DFT results

| compound | symmetry | system | experiment | theory | remark | result |
|---|---|---|---|---|---|---|
| BaSrHfGeO<sub>6</sub> | F-43m, no. 216 | - | - | r2SCAN | - | B<sub>0</sub> 183 GPa |
| In<sub>7</sub>GaO<sub>12</sub> | C2/c, no. 15 | - | - | r2SCAN | - | calculated electronic band gap 1.71 eV |
| FeGaO<sub>3</sub> | P2<sub>1</sub>/m, no. 11 | - | FeGaO3 (orthorhombic Pc2_1n, Pna21): saturation moment per atom = 0.09 μB (ceramic, 5 K, vibrating sample magnetometry) | r2SCAN+U | - | net spin moment 0.00 μ_B/atom |
| BGO (Bi<sub>4</sub>Ge<sub>3</sub>O<sub>12</sub>) | - | (110) surface | - | r2SCAN | - | IP 6.61 eV |
| BaSr<sub>2</sub>La<sub>9</sub>Cu<sub>6</sub>N<sub>12</sub> | C2/m, no. 12 | - | - | r2SCAN | - | crystallographic density D<sub>x</sub> 6.57 g/cm3; ΔE vs. competing phases 28 meV/atom; atomisation energy per atom 5.11 eV atom⁻¹; density of states at the Fermi level 0.20 per eV per atom |
| Cs2BeI4 | Pnma | - | - | r2SCAN+rVV10 | - | modulus of rigidity (G) 7 GPa; modulus of elasticity in tension 17 GPa |
| Ir4CuB3 | I4/mcm | - | - | PBEsol | - | V/N 10.8 Å^3/atom |
| ScAsS | P4/nmm, no. 129 | (110) surface | - | r2SCAN+rVV10 | - | vacuum work function 4.51 eV |
| Li<sub>2</sub>CuP | F-43m, no. 216 | - | - | HSE06 | - | calculated electronic band gap 1.81 eV |
| Pr<sub>2</sub>VO<sub>4</sub>(AsO<sub>4</sub>) | I-4m2, no. 119 | (100) surface | - | band alignment in G0W0 (on r2SCAN's bands) | 4f levels left out | ionization energy (G0W0) 9.15 eV; electron affinity χ of the lowest-energy surface from G_0W_0 3.11 eV |
| Ni<sub>7</sub>Cu<sub>4</sub>Si | Pmmm, no. 47 | - | - | r2SCAN | - | ΔE<sub>f</sub> -0.11 eV atom⁻¹ |
| Li4Ta7PoO22 | R-3 | - | - | r2SCAN | - | net spin moment 0.00 μ_B/atom |
| Hf3Pt2C2 | R-3m | (0001) surface | - | the study of adsorption in HSE06+D4 (starting from r2SCAN's structures) | - | energy of adsorption of hydrogen from D4-corrected HSE06 -0.45 eV |
| CoThO<sub>3</sub> | Pnma, no. 62 | - | - | r2SCAN+U | - | B<sub>0</sub> 164 GPa |
| HfNb<sub>4</sub>Si<sub>2</sub>Sb | I4/mcm, no. 140 | - | - | r2SCAN | - | calculated electronic band gap 0.00 eV |
| PbGe7O16 | P1 | no spin | - | HSE06 | - | V/N 16.2 Å^3/atom |
| KSm3Ni2Cu6Si6As2 | P-4m2 | - | - | r2SCAN | - | crystallographic density D<sub>x</sub> 6.39 g/cm3; ΔE vs. competing phases 71 meV/atom; density of states at the Fermi level 0.35 per eV per atom |
| K2LiYH6 | Fm-3m | - | - | r2SCAN+U, at the ground state's structure | - | Ce(III) 5d level depth below E<sub>C</sub> (est.) 0.69 eV |
| Y3Sc2Ga3O12 | Ia-3d | - | - | r2SCAN, with faces that a learned potential relaxed and DFT didn't | - | 5 nm particle formation energy from slabs optimized with a machine learning potential rather than DFT -3.082 eV atom⁻¹ |
| LiHf<sub>4</sub>Ta<sub>14</sub>Re<sub>16</sub>Bi<sub>4</sub> | Cm, no. 8 | - | - | r2SCAN | - | net spin moment 0.00 μ_B/atom |
| BaGd<sub>6</sub>Sc<sub>7</sub>O<sub>13</sub>F | R3, no. 146 | - | - | r2SCAN | the magnetic order is undecided | net spin moment 0.50 μ_B/atom |
| WAs<sub>2</sub>O<sub>7</sub> | C2, no. 5 | - | - | r2SCAN+U | - | modulus of rigidity (G) 22 GPa; modulus of elasticity in tension 50 GPa |
| HgBe<sub>2</sub>Te<sub>3</sub> | Cmc2<sub>1</sub>, no. 36 | - | - | r2SCAN+rVV10 | - | crystallographic density D<sub>x</sub> 6.44 g/cm3; ΔE vs. competing phases 34 meV/atom; atomisation energy per atom 3.00 eV atom⁻¹ |
| Pb<sub>2</sub>ThO<sub>4</sub> | P4/nmm, no. 129 | - | - | r2SCAN+U | - | modulus of rigidity (G) 28 GPa; modulus of elasticity in tension 68 GPa |
| Zr<sub>5</sub>CTe<sub>3</sub> | Pnma, no. 62 | - | - | PBEsol | - | V/N 21.9 Å^3/atom |
| AgIn<sub>3</sub>As<sub>2</sub>Se<sub>2</sub> | P-4m2, no. 115 | (001) surface | - | r2SCAN+rVV10 | - | IP 5.84 eV |
| ThW<sub>2</sub>SiC | Cmcm, no. 63 | - | - | r2SCAN | - | crystallographic density D<sub>x</sub> 12.59 g/cm3; ΔE vs. competing phases -36 meV/atom; atomisation energy per atom 7.26 eV atom⁻¹; density of states at the Fermi level 0.36 per eV per atom |
| Sc<sub>2</sub>TeI<sub>4</sub> | Im-3m, no. 229 | hydrogen interstitial defect | - | the study of a defect (r2SCAN+rVV10, against HSE06's band edges) | - | defect formation energy for a midgap Fermi level, minimized over the allowed atomic chemical potentials 1.41 eV |
| Zr6Si2B | P-62m | - | - | r2SCAN | - | crystallographic density D<sub>x</sub> 6.05 g/cm3; ΔE vs. competing phases 68 meV/atom; atomisation energy per atom 6.18 eV atom⁻¹; density of states at the Fermi level 0.80 per eV per atom |
| ZnAl<sub>2</sub>ZrN<sub>4</sub> | Pc, no. 7 | nickel at the zirconium position | - | r2SCAN, against HSE06's band edges | - | depth of the donor charge transition level from the CBM 3.44 eV; acceptor level above the VBM 1.05 eV; energy depth of the deepest Ni-related level 1.48 eV |
| AlTiSbO6 | Pnc2 | - | - | r2SCAN | - | B<sub>0</sub> 228 GPa |
| Cr<sub>11</sub>O<sub>15</sub>Cl<sub>3</sub> | R-3, no. 148 | - | - | r2SCAN+U+rVV10 | - | V/N 10.9 Å^3/atom |